{"compound": "rhombohedral ordered Cd0.5Mg0.5Se", "space_group": "R3m, no. 160", "method": "DFT (PBEsol)", "remark": "without LO-TO splitting", "top zone-centre optical mode [cm-1]": 278}
{"compound": "TiTaSi2", "space_group": "P4/mmm", "method": "DFT (PBEsol)", "remark": "without LO-TO splitting", "top zone-centre optical mode [cm-1]": 397}
{"compound": "tetragonal TaSiC2", "space_group": "P-4m2, no. 115", "method": "r2SCAN meta-GGA", "remark": "without LO-TO splitting", "top zone-centre optical mode [cm-1]": 726}
{"compound": "GaAl3N4", "space_group": "P-4m2", "system": "+3% uniaxial strain along [001]", "method": "DFT (PBEsol)", "remark": "without LO-TO splitting", "top zone-centre optical mode [cm-1]": 818}
{"compound": "tetragonal RhNb", "space_group": "P4/mmm, no. 123", "method": "DFT (PBEsol)", "remark": "without LO-TO splitting", "top zone-centre optical mode [cm-1]": 223}
{"compound": "zinc-blende ZnS", "system": "uniaxial [111] strain of -1.6%", "expt.": "unstrained ZnS (F-43m): highest zone-centre phonon = 277 cm⁻¹ (Raman scattering at room temperature)", "method": "DFT (PBEsol)", "remark": "without LO-TO splitting", "top zone-centre optical mode [cm-1]": 288}
{"compound": "CaF2-type cobalt disilicide", "system": "uniaxial [001] strain of +1.5%", "method": "DFT (PBEsol)", "remark": "without LO-TO splitting", "top zone-centre optical mode [cm-1]": 345}
{"compound": "tetragonal AlIn2SbAs2", "space_group": "I-4m2, no. 119", "method": "PET-OMAD-S (machine-learned potential)", "remark": "without LO-TO splitting", "top zone-centre optical mode [cm-1]": 325}
{"compound": "tetragonal magnesium dihydride", "method": "PET-OMAD-S (machine-learned potential)", "remark": "without LO-TO splitting", "top zone-centre optical mode [cm-1]": 1493}
{"compound": "AuCu3-type In3Y", "system": "under biaxial strain of +0.5% in the (001) plane", "method": "PET-OMat-S (machine-learned potential)", "remark": "without LO-TO splitting", "top zone-centre optical mode [cm-1]": 153}
{"compound": "rock-salt caesium fluoride", "space_group": "Fm-3m, no. 225", "expt.": "CsF (Fm-3m): highest zone-centre phonon = 127 cm⁻¹ (film, far-infrared transmission)", "method": "DFT (PBEsol)", "remark": "without LO-TO splitting", "top zone-centre optical mode [cm-1]": 115}
{"compound": "cubic perovskite potassium zinc trifluoride", "expt.": "highest zone-centre phonon = 408.1 cm⁻¹ (single crystal, infrared reflectivity at room temperature)", "method": "DFT (PBEsol)", "remark": "without LO-TO splitting", "top zone-centre optical mode [cm-1]": 423}
{"compound": "β-carborundum", "system": "P = 5 GPa", "expt.": "SiC (3C (zinc blende), F-43m) at ambient pressure: highest zone-centre phonon = 797.5 cm⁻¹ (292 K, FTIR reflectance)", "method": "Tersoff (force field)", "remark": "without LO-TO splitting", "top zone-centre optical mode [cm-1]": 1016}
{"compound": "tetragonal Al2GaAsN4", "space_group": "I-42m, no. 121", "method": "PET-MAD-S 1.6 (machine-learned potential)", "remark": "without LO-TO splitting", "top zone-centre optical mode [cm-1]": 661}
{"compound": "tetragonal Al2PtRh", "space_group": "P4/mmm, no. 123", "method": "DFT (PBEsol)", "remark": "without LO-TO splitting", "top zone-centre optical mode [cm-1]": 389}
{"compound": "NbTaN2", "space_group": "P-3m1", "method": "MACE-MPA-0 (machine-learned potential)", "remark": "without LO-TO splitting", "top zone-centre optical mode [cm-1]": 496}
{"compound": "carobbiite (potassium fluoride)", "system": "P = 15 GPa", "expt.": "KF (Fm-3m) at ambient pressure: highest zone-centre phonon = 185.8 cm⁻¹", "method": "DFT (PBEsol)", "remark": "without LO-TO splitting", "top zone-centre optical mode [cm-1]": 308}
{"compound": "Li2O", "space_group": "Fm-3m", "expt.": "highest zone-centre phonon = 520 cm⁻¹ (antifluorite, powder, Raman spectroscopy)", "method": "DFT (PBE)", "remark": "without LO-TO splitting", "top zone-centre optical mode [cm-1]": 520}
{"compound": "rock-salt lithium fluoride", "expt.": "highest zone-centre phonon = 305.2 cm⁻¹", "method": "DFT (PBE)", "remark": "without LO-TO splitting", "top zone-centre optical mode [cm-1]": 271}
{"compound": "cubic Ga2Au", "space_group": "Fm-3m, no. 225", "system": "uniaxial ε_[001] = +2.4%, ε⊥ = 0", "method": "CHGNet 0.3.0 (machine-learned potential)", "remark": "without LO-TO splitting", "top zone-centre optical mode [cm-1]": 62}
{"compound": "In4P3Sb", "space_group": "P-43m", "method": "GFN1-xTB (tight binding)", "remark": "without LO-TO splitting", "top zone-centre optical mode [cm-1]": 326}
{"compound": "cubic PbAu3", "space_group": "Pm-3m, no. 221", "method": "PET-OMAD-S (machine-learned potential)", "remark": "without LO-TO splitting", "top zone-centre optical mode [cm-1]": 110}
{"compound": "CaF2-type nickel disilicide", "system": "[001], [110] shear strain component = +4.5%", "method": "PET-OMAD-S (machine-learned potential)", "remark": "without LO-TO splitting", "top zone-centre optical mode [cm-1]": 335}
{"compound": "Sc2Si", "space_group": "P63/mmc", "system": "on the lattice of Sc2Al", "method": "r2SCAN meta-GGA", "remark": "without LO-TO splitting", "top zone-centre optical mode [cm-1]": 270}
{"compound": "tetragonal Co2LaB2", "space_group": "I4/mmm, no. 139", "system": "uniaxial [001] strain of +3%", "method": "CHGNet 0.3.0 (machine-learned potential)", "remark": "without LO-TO splitting", "top zone-centre optical mode [cm-1]": 545}
{"compound": "rhombohedral LiAsCl6", "space_group": "R-3, no. 148", "method": "DFT-LDA", "remark": "without LO-TO splitting", "top zone-centre optical mode [cm-1]": 332}
{"compound": "NiAs-type nickel sulphide", "expt.": "NiS (R3m): highest zone-centre phonon = 370 cm⁻¹ (Raman)", "method": "DFT (PBEsol)", "remark": "without LO-TO splitting", "top zone-centre optical mode [cm-1]": 290}
{"compound": "cubic Mo2WTa", "space_group": "F-43m, no. 216", "method": "DFT (PBE)", "remark": "without LO-TO splitting", "top zone-centre optical mode [cm-1]": 227}
{"compound": "corundum-type gallium sesquioxide", "system": "P = 12 GPa", "expt.": "Ga2O3 (corundum, R-3c): highest zone-centre phonon = 686.7 cm⁻¹ (film, Raman scattering)", "method": "PET-OMAD-S (machine-learned potential)", "remark": "without LO-TO splitting", "top zone-centre optical mode [cm-1]": 721}
{"compound": "trigonal AlCuAg", "space_group": "P3m1, no. 156", "method": "PET-OMat-S (machine-learned potential)", "remark": "without LO-TO splitting", "top zone-centre optical mode [cm-1]": 309}
{"compound": "tetragonal CuBeS2", "space_group": "P-4m2, no. 115", "method": "DFT (PBEsol)", "remark": "without LO-TO splitting", "top zone-centre optical mode [cm-1]": 577}
{"compound": "tetragonal Al2BAs3", "space_group": "I-4m2, no. 119", "method": "DFT (PBEsol)", "remark": "without LO-TO splitting", "top zone-centre optical mode [cm-1]": 581}